First-principles data

Compound	Space group	System	Theory	Remark	Result	expt.
Rh₆GeBiAs₃	P-6m2, #187	-	r2SCAN with spin-orbit coupling	-	mean spin splitting at the Fermi level in r2SCAN 54 meV	-
KBi₄	F-43m, #216	element: K	a learned potential, harmonic, on a structure that the potential relaxed and DFT didn't	-	lowest optical phonon at Γ (negative if imaginary) by a learned potential 26 cm⁻¹; highest phonon at Γ without the LO shift by a learned potential 93 cm⁻¹; lowest phonon among the waves that double the cell (negative if imaginary) by a learned potential 19 cm⁻¹; most imaginary phonon (negative, or 0 if there is none) by a learned potential 0 cm⁻¹; top of the phonon spectrum by a learned potential 97 cm⁻¹; mean phonon frequency by a learned potential 58 cm⁻¹	-
Ti2O3F2	Cmmm	-	r2SCAN	-	energy of formation -3.44 eV/atom	-
ThTiO₄	I4₁/a, #88	-	r2SCAN	-	energy of formation -3.74 eV/atom	-
NaAuS₂	C2/m, #12	-	r2SCAN+rVV10	-	volume 22.2 Å³/atom	-
Na₂SrSnS₄	Fmm2, #42	-	r2SCAN+rVV10, at 0 K, by one route	-	spontaneous polarisation 44.1 μC/cm²	-
La₄Si₃	I-43d, #220	-	PBEsol, quasi-harmonic to first order	-	mean linear thermal expansion at 300 K by PBEsol 9.6 10⁻⁶/K; mean linear thermal expansion from 300 to 1000 K by PBEsol 9.6 10⁻⁶/K; mean Grüneisen parameter at 300 K by PBEsol 1.05; thermal pressure coefficient at 300 K by PBEsol 1.54 MPa/K	-
NaHoTi2O6	Pmn21	-	HSE06	4f levels left out	theoretical band gap 4.08 eV	-
ScHI₂	R3m, #160	-	HSE06	-	theoretical band gap 2.84 eV	-
ScSe	P63/mmc	-	r2SCAN	-	resistivity at 300 K of a square wire 8 nm wide in r2SCAN 32.4 μΩ cm	-
Zr₂SnO₅	P2₁/c, #14	gap: G0W0, wavelength: 589, thickness: 500	r2SCAN with independent particles and G0W0's gap, at 589 nm	-	refractive index at 589 nm, if that lies below the direct gap 2.35; birefringence at 589 nm, if that lies below the direct gap 0.061	-
Ba₄P₂O	I4mm, #107	-	r2SCAN+rVV10	-	energy of formation -1.71 eV/atom	-
GdFeO3-type BiRhO₃	-	-	r2SCAN	-	density 9.82 g/cm³; energy above competing phases 25 meV/atom; cohesive energy 4.32 eV/atom	-
RhGeSi₂As₃	P1, #1	-	r2SCAN, of the electrons alone	-	refractive index 4.240; birefringence 0.333	-
LaInBi₂	Cmcm, #63	-	phonons alone in PBEsol, at 300 K	-	mean free path of electrons at 300 K 8.9 nm	-
La₆MgSn	Fm-3m, #225	-	r2SCAN	-	largest atomic moment 0.13 μB; magnetisation 0.05 T; size of the spin polarisation at Fermi level 15 %	-
BaLa2BeO5	I4/mcm	-	r2SCAN	-	density 6.63 g/cm³; energy above competing phases 45 meV/atom; cohesive energy 6.43 eV/atom	-
AlAsF6	R-3	-	r2SCAN	-	density 3.65 g/cm³; energy above competing phases 188 meV/atom; cohesive energy 4.35 eV/atom	-
Rb₂PbSnH₂	R3m, #160	-	r2SCAN	-	density 4.47 g/cm³; energy above competing phases 56 meV/atom; cohesive energy 2.24 eV/atom	-
ZnHfF6	P21/c	-	r2SCAN, of the electrons alone, at long wavelengths	-	refractive index 1.471; birefringence 0.004	-
NaLi₄ReO₆	C2, #5	-	r2SCAN	-	energy of formation -2.06 eV/atom	-
BABF (BaAl(BO₃)F₂)	P6₃/m, #176	-	HSE06	-	theoretical band gap 8.30 eV	BaAl(BO3)F2 (P-62c): optical gap = 7.52 eV (UV absorption edge)
LaRuIrBe₂	I4mm, #107	-	r2SCAN	-	volume 16.0 Å³/atom	-
YbMg(CO₃)₂	R-3, #148	compare: mixture	PBEsol	-	band gap in PBEsol 0.61 eV	-